First-principles data

| crystal | space group | system | lab value | method | remark | result |
|---|---|---|---|---|---|---|
| Mo₅Ti(100) surface | P2/m | d_slab = 11.0 Å | - | WC | doubtful: it includes the strain energy of another functional's geometry | surface energy γ 3.58 J/m^2 |
| In2GaScAl2N6 | Cm | - | - | PET-OMAD-S (machine-learned potential) | - | modulus of rigidity (Hill average) 72.29 GPa; Young's modulus E in the Hill approximation 188.8 GPa; maximum phonon frequency at Γ (simulation cell) 684.7 cm⁻¹; In₂GaAl₃N₆–In₂GaSc₃N₆ mixing energy (P31m endmembers as reference) -10.18 meV atom⁻¹ |
| ordered Si₀.₃₇₅Ge₀.₆₂₅ | Amm2 | - | - | PET-OMat-S (machine-learned potential) | - | atomic volume 22.4 Å³ per atom |
| TiVCN | R3m | O incorporated on the N sublattice (O_N), with 14.3% oxygen | - | DFT (PBE) | - | density of electronic states g(E) within roughly 0.4 eV on either side of the Fermi level 0.438 states/eV per atom |
| K3AuGe4 | Pmmn | neutral Au vacancy, 32-atom cell, from the pure elements | - | DFT-LDA | doubtful: it includes the strain energy of another functional's geometry | defect formation enthalpy ΔH_f 1.51 eV |
| TaSnS2 | P63/mmc | - | a = 3.28 Å (powder, X-ray diffraction) | r2SCAN meta-GGA | - | lattice parameter a 3.323 Å; unit-cell edge length c 17.53 Å |
| thenardite-type Ag₂SO₄(001) surface | - | d_slab = 15.3 Å | - | DFT (PBE) | - | VBM depth below vacuum 6.09 eV |
| lonsdaleite Ge(112̄0) surface | - | hydrogen-terminated film, 6.0 Å thick | - | PBE+rVV10L | - | VBM depth below vacuum 4.97 eV |
| ZnSiN2 | R3m | (11-20) surface, 9.2 Å film | - | DFT (PBE) | - | conduction band minimum below the vacuum level 4.28 eV |
| α-Ge₃N₄ | - | neutral N monovacancy (V_N) (site 3 of 4), 28-atom cell, N-rich growth conditions | - | SevenNet-0 (machine-learned potential) | - | defect formation enthalpy ΔH_f 1.90 eV |
| Bi2Te2S | R3m | - | Bi2Te2S (R-3m): band gap 0.22 eV (polycrystal, from the Seebeck coefficient against temperature) | PBE+D3(BJ) | - | calculated band gap E_g 0.60 eV |
| MoSSe | Imm2 | sheet, 2 layers | - | PBE+D3(BJ) | doubtful | effective mass of electrons 0.76 mₑ |